Simulation summary

According to r2SCAN, SnZnP2 in I-42d, #122 (in the ZnSnAs2 lattice) has a mean distance to the nearest neighbour of 2.515 Å and a mean distance from the P site to its 4 nearest neighbours of 2.543 Å.
When AgCl (Fm-3m) is measured, the band gap is 3.28 eV. At the GW (G0W0 from PBE) level, rock-salt AgCl shows a theoretical band gap of 2.14 eV.
At the PBE level, HfCr5CN5 in P3m1 (remark: doubtful) shows a volume of 8.8 Å³/atom.
According to r2SCAN, SiGe9 in Imm2 has a volume of 22.5 Å³/atom.
At the PBEsol level, rock-salt SnTe (+2% (001) biaxial strain, out-of-plane dimension fixed) shows a mean distance to the nearest neighbour of 3.145 Å, a shortest distance from Sn to its first shell of neighbours of 3.145 Å and a longest distance from Sn to its first shell of neighbours of 3.208 Å.
At the PBE level, ZnP2O6 in C2/c, #15 shows a theoretical band gap of 4.68 eV.
At the PBEsol level, Rb2CuCl4 in Cmce (+2% biaxial strain in the (001) plane, other dimensions held) (remark: doubtful: the gap is so narrow that the bands may be crossed or inverted) shows a theoretical band gap of 0.07 eV.
According to r2SCAN, InScYN3 in P3m1, #156 (remark: without LO-TO splitting) has a highest zone-center phonon frequency of 604 cm-1.
At the HSE06@PBE level, Mg5ZnO6 in P-3m1 shows a theoretical smallest direct gap of 5.680 eV.
At the PBEsol level, a freestanding sheet of MoWS2Se2 shows a lattice constant a of 3.210 Å, a lattice constant b of 5.547 Å, a mean distance to the nearest neighbour of 2.433 Å and a height between the outermost atoms of 3.373 Å.
According to LDA, Zn2MnLa in P4/mmm, #123 (-3% uniaxial strain parallel to [100]) has a net magnetic moment of 0.78 μB/atom.
In the lab, SnPSe3 (Pc) shows a band gap of 2.0 eV (77 K). According to HSE06@PBE, SnPSe3 in C2/m, #12 has a theoretical band gap of 0.78 eV.
According to PET-MAD-S 1.6 (machine-learned potential), Al2Ga2InSb5 in R3m, #160 (+2% (0001) biaxial strain) has an energy relative to the unstrained cell of 7.534 meV/atom and a mean in-plane stress, positive in tension of 1.969 GPa.
As measured, GaP (F-43m) has a volume of 20.24 Å³/atom (diffraction). According to PBE, GaP has a volume of 20.9 Å³/atom.
According to PBE, Ni4GeSi3 in Pm (+2% biaxial strain in the (001) plane) has a lattice constant a of 5.362 Å, a lattice constant b of 3.432 Å, a lattice constant c of 5.595 Å, a density of 6.316 g/cm³, a mean distance to the nearest neighbour of 2.319 Å and a shortest distance from Ni to its first shell of neighbours of 2.294 Å.
According to PBE0, AuRb in Pm-3m, #221 has a theoretical band gap of 0.91 eV.
At the PBEsol level, In5P4As in I-4, #82 shows a mean electron effective mass of 0.03 m_e.
At the RPBE level, BiMn2As in P-6m2, #187 shows a density of states within about 0.2 eV of the Fermi level of 0.615 states/eV per atom, a mean Fermi velocity of 3.956 10⁵ m/s, a spin polarisation near the Fermi level of -21.87 % and a largest spin moment on one atom of 3.523 μB.
Experimentally, La2O3 (C-form, Ia-3) has an optical gap of 5.6 eV (film, onset of strong absorption, UV absorption edge). At the HSE06 level, hexagonal La2O3 (+0.5% (0001) biaxial strain) shows a theoretical smallest direct gap of 5.412 eV.
At the HSE06@PBE level, ZnMg3O4 in P-43m, #215 shows a theoretical band gap of 4.31 eV.
According to PBE, ZnNd2O4 in I4/mmm, #139 has a density of 7.375 g/cm³, a mean distance to the nearest neighbour of 2.095 Å, a lattice constant a of 3.886 Å, a lattice constant c of 12.46 Å and a mean distance from the Zn site to its 4 nearest neighbours of 1.943 Å.
According to PET-OMat-S (machine-learned potential), Ru3Ta3Nb2 in R-3m, #166 has a volume of 16.9 Å³/atom.
According to GW (G0W0 from PBE), LaRbF4 in R-3m, #166 (+1.6% (0001) biaxial strain) (remark: doubtful) has a theoretical smallest direct gap of 13.78 eV.
According to HSE06, PbCdCs2F6 in Fm-3m, #225 has a theoretical smallest direct gap of 5.930 eV.